Calculated properties

- HgHfPd (space group P4/nmm): r2SCAN (remark: doubtful) lattice constant c 10.06 Å, mean distance from the Hg site to its 14 nearest neighbours 3.173 Å
- TiVGe (space group I4/mmm), +1% uniaxial strain along [100]: r2SCAN lattice constant c 13.91 Å, density 6.332 g/cm³, mean distance to the nearest neighbour 2.579 Å, shortest distance from Ge to its first shell of neighbours 2.591 Å, longest distance from Ge to its first shell of neighbours 2.634 Å, mean transverse strain -0.440 %
- Al2AsSb (space group P3m1), -3.6% biaxial strain in the (10-10) plane: PBEsol lattice constant c 6.641 Å, density 4.190 g/cm³, mean distance to the nearest neighbour 2.476 Å, shortest distance from Sb to its first shell of neighbours 2.579 Å, longest distance from Sb to its first shell of neighbours 2.611 Å, strain normal to the (10-10) plane 2.728 %
- Cu2GaBTe4 (space group I-4), uniaxially strained by -0.5% along [100]: r2SCAN lattice constant c 11.46 Å, density 6.112 g/cm³, mean distance to the nearest neighbour 2.414 Å, shortest distance from Ga to its first shell of neighbours 2.629 Å, longest distance from Ga to its first shell of neighbours 2.630 Å, mean transverse strain 0.164 %
- chalcopyrite MgSiP2, uniaxially strained by +1% along [100]: r2SCAN lattice constant c 10.11 Å, density 2.279 g/cm³, mean distance to the nearest neighbour 2.325 Å, shortest distance from Si to its first shell of neighbours 2.250 Å, longest distance from Si to its first shell of neighbours 2.253 Å, mean transverse strain -0.378 %; vs lab value: unstrained MgSiP2 (I-42d): a = 5.72, c = 10.11 Å; unstrained MgSiP2 (chalcopyrite, I-42d): density 2.296 g/cm³ (X-ray)
- wurtzite CdO (space group P63mc), uniaxially strained by -1% along [1-100]: r2SCAN lattice constant c 5.695 Å, density 6.476 g/cm³, mean distance to the nearest neighbour 2.199 Å, shortest distance from Cd to its first shell of neighbours 2.199 Å, longest distance from Cd to its first shell of neighbours 2.226 Å, mean transverse strain 0.491 %; vs lab value: unstrained CdO (rock-salt, Fm-3m): density 8.15 g/cm³
- Ba3SrTa2O9 (space group P-3m1), biaxially strained by -1.2% in the (10-10) plane: HSE06 lattice constant c 7.534 Å, density 7.267 g/cm³, mean distance to the nearest neighbour 2.168 Å, shortest distance from Sr to its first shell of neighbours 2.365 Å, longest distance from Sr to its first shell of neighbours 2.381 Å, strain normal to the (10-10) plane 0.899 %; vs lab value: unstrained Ba3SrTa2O9 (P-3m1): a = 5.95, c = 7.47 Å (powder)
- rhombohedral LaAlO3 (space group R-3c), +0.8% biaxial strain in the (10-10) plane: r2SCAN lattice constant c 13.20 Å, density 6.468 g/cm³, mean distance to the nearest neighbour 2.026 Å, shortest distance from Al to its first shell of neighbours 1.900 Å, longest distance from Al to its first shell of neighbours 1.913 Å, strain normal to the (10-10) plane -0.645 %; vs lab value: unstrained LaAlO3 (pseudocubic perovskite, R-3c): density 6.51 g/cm³ (single crystal, 298 K); unstrained LaAlO3 (trigonal perovskite, R-3c): a = 5.365, c = 13.112 Å (single crystal)